Simulation summary

Crystal & Space group & Method & Lattice constant a [Å] & Lattice constant b [Å] & Lattice constant c [Å] & lab value \\
\hline
Ta$_2$NiS$_5$ & Cmcm & LAK & 3.477 & 12.620 & 15.332 & a = 3.415, b = 12.146, c = 15.097 Å (orthorhombic, earlier experimental structure determination, on the paper's own axes) \\
CsSmCdSe3 & Cmcm & B3LYP & 4.423 & 16.631 & 11.547 & a = 4.3, b = 15.779, c = 11.201 Å (153 K, diffraction, on the paper's own axes) \\